Simulation summary

1. tetragonal MnCo3 (space group P4/mmm): DFT-r2SCAN maximum on-site magnetic moment 3.45 μ_B, saturation magnetization 2.31 T, Fermi-level spin polarization magnitude 59 %, energy gain of the FM state over the most stable alternative spin configuration 135 meV per magnetic atom [expt.: Co0.75Mn0.25 (alloy, Fm-3m): ordered moment 0.6 μB (for Co, average moment), saturation moment per atom 0.5 μB (magnetisation)]
2. rhombohedral Sr3Pb3Cu3Sn3SbS16 (space group R3c), temperature: 300: Boltzmann equation in PET-MAD, on a structure that the potential relaxed and DFT didn't orientationally averaged κ_ph at room temperature from the BTE with MLIP force constants 0.48 W/(m K), BTE-calculated κ_latt in the direction of easiest heat flow at room temperature (ML interatomic potential) 0.49 W/(m K), lattice thermal conductivity along the least conductive direction at room temperature (BTE, machine-learned potential) 0.48 W/(m K), ratio of maximum to minimum directional lattice thermal conductivity at room temperature from the Boltzmann transport equation with a machine learning interatomic potential 1.02, mean lattice contribution to the thermal conductivity at room temperature with all elements monoisotopic (Boltzmann equation, machine-learnt potential) 0.48 W/(m K), mean relative phonon linewidth at room temperature (BTE, machine-learning potential) 6.24 %
3. rhombohedral Ir3OsP3Te3Se2 (space group R3): DFT-HSE06 computed smallest direct gap 1.26 eV
4. CaBeO2 (space group P3121), temperature: 300, grain: 20: DFT-r2SCAN phonon thermal conductivity κ_ph in the direction where it is highest, from the Boltzmann equation with r2SCAN at room temperature 10.57 W/(m K), directionally averaged lattice thermal conductivity κ_l at room temperature for a monoisotopic composition (Peierls–Boltzmann equation, r2SCAN) 9.44 W/(m K), four-phonon scattering fraction for heat-carrying modes at room temperature from the Boltzmann transport equation with r2SCAN 3.7 %, thermal-conductivity-weighted median phonon mean free path at room temperature from r2SCAN BTE calculations 47.1 nm, κ_ph,a (300 K, r2SCAN BTE) 8.77 W/(m K), b-axis lattice thermal conductivity at room temperature from the Boltzmann transport equation with r2SCAN 8.77 W/(m K)